alpha-cristobalite GeO2 [P4_12_12, No. 92] by DFT-LDA => calculated band gap 3.5 eV; vs experiment: GeO2 (rutile, P42/mnm): band gap 4.68 eV (10 K, optical absorption)
sulvanite Cu3NbSe4 [P-43m, No. 215] by r2SCAN meta-GGA => lowest optical phonon at the zone centre (negative if imaginary) 76.53 cm⁻¹, mean electronic relative permittivity 6.950